Calculated properties

tetragonal RbNaBa₂P₂ (space group #115) | r2SCAN | volume 36.0 Å^3/atom
C10Br8N2 (space group P21/c) | rVV10 | volume 20.2 Å^3/atom
triclinic C₁₀H₆S₂ (space group #2) | PET-OMAD-S+D3(BJ) (machine-learned potential) | volume 10.5 Å^3/atom [measured: volume 11.80 Å³/atom (298 K, diffraction)]
monoclinic MgCd₅Se₃Te₃ (space group #6) | SevenNet-0 (machine-learned potential) | volume 32.5 Å^3/atom
A15 Ti₃Ir, +1% axial strain in the [001] direction | LDA | volume 14.8 Å^3/atom [measured: unstrained Ti3Ir (Pm-3n): volume 15.71 Å³/atom (diffraction)]
La2PdP2 (space group P63/mmc), at 1.5 GPa | PET-OMat-S (machine-learned potential) | volume 23.3 Å^3/atom
tetragonal Ca₃Sc₂O₆ (space group #139) | r2SCAN | volume 13.8 Å^3/atom
Y3Ni2MnAl3 (space group P-62m), -0.75% biaxial strain in the (0001) plane | PBEsol | volume 17.9 Å^3/atom
hexagonal YTe (space group #187) | SCAN | volume 29.5 Å^3/atom [measured: YTe (Fm-3m): volume 28.30 Å³/atom (diffraction)]
orthorhombic Cd₃Hg₂S₅ (space group #44), (001) biaxial strain, ε = +1.5% | HSE06 | volume 26.0 Å^3/atom
SC16 GaAs | PET-OMat-S (machine-learned potential) | volume 21.9 Å^3/atom [measured: GaAs (F-43m): volume 22.59 Å³/atom (diffraction)]
hexagonal RbKNaSb (space group #186) | LDA | volume 36.1 Å^3/atom
tetragonal MgTaRh₂ (space group #123) | vdW-DF | volume 16.5 Å^3/atom
hexagonal Mn₃N (space group #182) | PBEsol | volume 9.4 Å^3/atom
trigonal CdHgSSe (space group #156), (0001) biaxial strain, ε = -2.4% | r2SCAN | volume 26.8 Å^3/atom
PbMgSSe (space group R3m), R3m order with 50% unlike pairs | SevenNet-0 (machine-learned potential) | volume 23.8 Å^3/atom
orthorhombic Ti₂WMoS₈ (space group #44) | LDA | volume 17.2 Å^3/atom
tetragonal Y₂Cu₄Bi₅ (space group #139) | r2SCAN+rVV10 | volume 23.0 Å^3/atom
tetragonal Pb₂IrO₄ (space group #139) | PBEsol | volume 13.9 Å^3/atom
Ti4Rh4AsP3 (space group P-43m) | r2SCAN | volume 15.9 Å^3/atom
Ti3SiB (space group Cmcm) | LDA | volume 13.5 Å^3/atom
cubic IrNi₇ (space group #225), +1.5% axial strain in the [001] direction | PBEsol | volume 11.0 Å^3/atom
Sc4AgGa2In (space group R-3m), at 4 GPa | MACE-MPA-0 (machine-learned potential) | volume 19.3 Å^3/atom
monoclinic Ca₂Zr₃O₈ (space group #12) | SevenNet-l3i5 (machine-learned potential) | volume 14.8 Å^3/atom